DFT results

With r2SCAN+SOC, we obtain for a (111)-oriented surface of Sn$_{2}$Au (space group Fm$\bar{3}$m) (3.9 Å thick) (remark: doubtful: it includes the strain energy of another functional's geometry) an E$_{surf}$ of 0.36 J/m^2. Calculations on vanadium replacing tantalum (next to 8 Ta) in WTa$_{2}$ (space group P4/mmm) (site fraction 1/16) with r2SCAN yield an energy of substitution of 0.23 eV. Calculations on indium replacing silicon (In$_\text{Si}$) in β-Si$_{3}$N$_{4}$ (space group P6$_{3}$/m) (16.7% In-doped) with r2SCAN yield a c-axis lattice parameter of 2.958 Å, a doped-site bond distance d$_{avg}$, averaged over the 4 nearest neighbours of 2.036 Å and a per-atom volume change ΔV/V$_{0}$ of 8.914 %. Calculations on Pd$_{3}$Ti$_{2}$ (space group Cmcm) with PBEsol yield a lattice parameter along the a axis of 14.09 Å, a b lattice parameter of 4.690 Å, a c-axis lattice parameter of 4.565 Å, a calculated density of 9.135 g/cm^3, an avg. NN distance r$_{NN}$ of 2.615 Å and a minimum distance between any two atoms of 2.594 Å. Measurements on it find a = 14.33, b = 4.64, c = 4.61 Å (diffraction, on the paper's own axes).